## tetragonal AuCaPt2Y2 (I4mm)
PBEsol results
mean atomic volume: 21 Å³/atom

## cubic AlMo6Sn (Pm-3)
r2SCAN results
mean atomic volume: 16 Å³/atom

## monoclinic CdCuS3Sc (Cm)
HSE06 results
mean atomic volume: 23 Å³/atom

## 1T-PtS2, pressure: 4.5 GPa
SCAN+rVV10 results
mean atomic volume: 17 Å³/atom
experiment: PtS2 (P-3m1) at ambient pressure: volume = 18.26 Å³/atom (diffraction)

## hexagonal Al3Nb4 (P6/mmm)
r2SCAN results
mean atomic volume: 17 Å³/atom

## trigonal S2Se4Ti3 (P3m1), biaxial ε∥ = -1%, (0001) plane
rVV10 results
mean atomic volume: 21 Å³/atom

## tetragonal AgCuIn2S4 (I-4)
PBEsol results
mean atomic volume: 22 Å³/atom

## rutile O2W
TM results
mean atomic volume: 11 Å³/atom
experiment: O2W (P21/c): volume = 11.09 Å³/atom (diffraction)

## Ba2Al4Si3As (P-4m2)
SG4 results
mean atomic volume: 22 Å³/atom

## trigonal PtS2SnTe2 (P3m1), biaxial ε∥ = +2%, (0001) plane
r2SCAN+D3(BJ) results
mean atomic volume: 25 Å³/atom

## trigonal Ge4Pb3Sn (P3m1)
PBEsol results
mean atomic volume: 31 Å³/atom

## orthorhombic Au2GaNb (Cmmm)
r2SCAN+SOC results
mean atomic volume: 17 Å³/atom